Crystal, Space group, Case, Method, Remark, Highest phonon wavenumber at q = 0 (without LO–TO splitting) [cm-1], observed
ScCu₂, I4/mmm, pressurized to 15 GPa, PBEsol, without LO-TO splitting, 312, -
BiSbTe₃, -, "two-dimensional (2D) nanosheet, ε_biax = -3% in plane", PET-OMAD-S+D3(BJ) (machine-learned potential), without LO-TO splitting, 190, -
HfNiGe₂Si₂, C2, -, PET-OMat-S (machine-learned potential), without LO-TO splitting, 355, -
CuNiSe₂, P3m1, -, PET-OMat-S (machine-learned potential), without LO-TO splitting, 244, -
CdZnTe₂, P3m1, (0001) in-plane biaxial strain of -1%, PET-MAD-S 1.6 (machine-learned potential), without LO-TO splitting, 177, -
indium(II) telluride (InTe), -, two-dimensional (2D) nanosheet, SevenNet-l3i5 (machine-learned potential), without LO-TO splitting, 186, -
silicon dioxide (SiO₂), Fddd, (001) in-plane biaxial strain of +1%, PBEsol, without LO-TO splitting, 1225, "unstrained SiO2 (rutile (stishovite), P42/mnm): highest zone-centre phonon 967 cm⁻¹ (Raman scattering)"
YScAs₂, P4/mmm, -, LDA, without LO-TO splitting, 244, -